zinc-blende MgO by DFT-PBE (remark: doubtful; without LO-TO splitting) → highest optical phonon frequency at Γ 468 cm⁻¹; vs measured: MgO (rocksalt, Fm-3m): highest zone-centre phonon 396 cm⁻¹ (single crystal, 300 K, infrared spectroscopic ellipsometry)
VAgKF6 (F-43m, #216) by PET-OMat-S (machine-learned potential) (remark: without LO-TO splitting) → highest optical phonon frequency at Γ 551 cm⁻¹
Hf2SrCaO6 (P4/mmm, #123) by SevenNet-l3i5 (machine-learned potential) (remark: without LO-TO splitting) → highest optical phonon frequency at Γ 827 cm⁻¹
WMoSe2Te2 (P3m1), -2.4% uniaxial strain along [1-100], other dimensions held by PBE+D3(BJ) (remark: without LO-TO splitting) → highest optical phonon frequency at Γ 324 cm⁻¹
RuAl2BaO6 (R32, #155) by MACE-MPA-0 (machine-learned potential) (remark: without LO-TO splitting) → highest optical phonon frequency at Γ 777 cm⁻¹
AlGaSb2 (P-4m2, #115) by DFT-PBE (remark: without LO-TO splitting) → highest optical phonon frequency at Γ 316 cm⁻¹
GaInAs2 (P3m1, #156), (11-20)-plane biaxial strain: +1.5% by DFT-PBE (remark: without LO-TO splitting) → highest optical phonon frequency at Γ 224 cm⁻¹
zinc-blende GaAs by TPSS (remark: without LO-TO splitting) → highest optical phonon frequency at Γ 254 cm⁻¹; vs measured: highest zone-centre phonon 267.5 cm⁻¹ (zone-centre TO phonon)
Sn2NiPd (Pmc2_1, #26) by SevenNet-l3i5 (machine-learned potential) (remark: without LO-TO splitting) → highest optical phonon frequency at Γ 201 cm⁻¹
PbAu2 (Fd-3m, #227), (001)-plane biaxial strain: -1% by DFT-r2SCAN (remark: without LO-TO splitting) → highest optical phonon frequency at Γ 178 cm⁻¹
VBiO4 (Cmmm, #65) by SevenNet-l3i5 (machine-learned potential) (remark: without LO-TO splitting) → highest optical phonon frequency at Γ 541 cm⁻¹; vs measured: VBiO4 (monoclinic, C2/c): highest zone-centre phonon 825 cm⁻¹ (powder, Raman spectroscopy)
Ge3Si (P3m1, #156) by PET-OMat-S (machine-learned potential) (remark: without LO-TO splitting) → highest optical phonon frequency at Γ 379 cm⁻¹
β-GaN, (110)-plane biaxial strain: -1.2% by DFT-PBEsol (remark: without LO-TO splitting) → highest optical phonon frequency at Γ 553 cm⁻¹; vs measured: unstrained GaN (F-43m): highest zone-centre phonon 552 cm⁻¹
P, 2D sheet, -0.8% equibiaxial in-plane strain by SevenNet-l3i5 (machine-learned potential) (remark: without LO-TO splitting) → highest optical phonon frequency at Γ 435 cm⁻¹
ZnCu2Li (P4/mmm, #123) by SevenNet-l3i5 (machine-learned potential) (remark: without LO-TO splitting) → highest optical phonon frequency at Γ 439 cm⁻¹
TiPbO3 (Pm-3m, #221), using the PbSnO3 cell parameters by DFT-PBE (remark: without LO-TO splitting) → highest optical phonon frequency at Γ 391 cm⁻¹; vs measured: unstrained TiPbO3 (tetragonal perovskite, P4mm): highest zone-centre phonon 626.8 cm⁻¹ (ceramic, 300 K, unpolarised Raman)
ZnCd3Se4 (Cmmm, #65) by PET-OMat-S (machine-learned potential) (remark: without LO-TO splitting) → highest optical phonon frequency at Γ 232 cm⁻¹
AlCdCaSi2 (P3m1, #156) by MACE-MPA-0 (machine-learned potential) (remark: without LO-TO splitting) → highest optical phonon frequency at Γ 271 cm⁻¹
Al2InGa3As6 (P31m) by DFT-PBEsol (remark: without LO-TO splitting) → highest optical phonon frequency at Γ 361 cm⁻¹
YSc2InN4 (I-4m2), -0.75% biaxial strain in the (001) plane by DFT-r2SCAN (remark: without LO-TO splitting) → highest optical phonon frequency at Γ 517 cm⁻¹
zinc-blende InAs (F-43m), +2% biaxial strain in the (001) plane by PET-OMat-S (machine-learned potential) (remark: without LO-TO splitting) → highest optical phonon frequency at Γ 194 cm⁻¹; vs measured: unstrained InAs (F-43m): highest zone-centre phonon 216.3 cm⁻¹ (Raman line scan)
ScSbSe2Te (R3m, #160) by MACE-MPA-0+D3(BJ) (machine-learned potential) (remark: without LO-TO splitting) → highest optical phonon frequency at Γ 257 cm⁻¹
Ti3NbSi4 (Pmmm, #47) by PET-OMAD-S (machine-learned potential) (remark: without LO-TO splitting) → highest optical phonon frequency at Γ 389 cm⁻¹
alpha-NaH2N, +3% axial strain in the [001] direction by DFT-PBEsol (remark: without LO-TO splitting) → highest optical phonon frequency at Γ 3353 cm⁻¹; vs measured: unstrained NaH2N (Fddd): highest zone-centre phonon 3261 cm⁻¹ (powder, 295 K, Raman spectroscopy)